First-principles data

Compound & Symmetry & Case & Theory & Remark & Result & observed \\
\hline
cubic Na$_{3}$PS$_{4}$ & - & (001) face, 6.9 Å thin film & PBE+D3(BJ) & - & calculated lowest direct band-gap energy E$_{dir}$ 2.702 eV & bulk Na3PS4 (P-421c): band gap 4.05 eV (powder, UV-vis diffuse reflectance) \\
tetragonal C1 Cr2 N1 Nb2 & P4mm, #99 & (110) face, 6.4 Å thin film & PBE & doubtful: it includes the strain energy of another functional's geometry & surface energy γ 2.00 J/m^2 & - \\
orthorhombic Sb2 Se3 & Pnma, #62 & free-standing 2D crystal, 2 monolayers & r2SCAN+rVV10 & - & electron affinity 4.22 eV & Sb2 Se3 (Pnma): electron affinity 4.15 eV \\
SiGe7 & P-43m & - & MACE-MPA-0 (machine-learned potential) & - & atomic volume 22.9 Å^3/atom & - \\
rock-salt NaF & Fm-3m & neutral Na vacancy, 32-atom cell & LDA & - & net spin magnetisation per cell 0.999 μ_B; largest local magnetic moment (spin contribution) 0.068 μ_B & - \\
tetragonal N1 Ru1 W1 & P4/nmm, #129 & - & LDA & - & DOS within ~0.4 eV of E$_{F}$ 0.688 states/eV per atom & - \\
orthorhombic Br4 K1 Sc1 & Cmmm, #65 & (010) face, 5.3 Å thin film & HSE06 & - & calculated lowest direct band-gap energy E$_{dir}$ 4.056 eV & - \\
cubic Ta & Im-3m, #229 & (110) face, 9.3 Å thin film & PBEsol & - & DOS within ~0.2 eV of E$_{F}$ 1.285 states/eV per atom & - \\
cubic Al4 Mg1 Se8 Zn1 & F-43m, #216 & - & SevenNet-l3i5 (machine-learned potential) & - & atomic volume 22.3 Å^3/atom & - \\
rhombohedral S1 Te2 Zr3 & R32, #155 & - & SevenNet-l3i5 (machine-learned potential) & - & heat of formation -1.02 eV/atom & - \\
trigonal C2 Nb1 Ta1 & P3m1, #156 & vanadium dopant on a Ta site, substituted fraction x = 1/9 & PW91 & doubtful: it includes the strain energy of another functional's geometry & energy of substitution 0.42 eV & - \\
rhombohedral Al1 Ga1 N1 P1 & R3m, #160 & neutral P-site vacancy, 28 atoms per supercell, pure elements as reference & LDA & doubtful: it includes the strain energy of another functional's geometry & defect formation energy 2.17 eV & - \\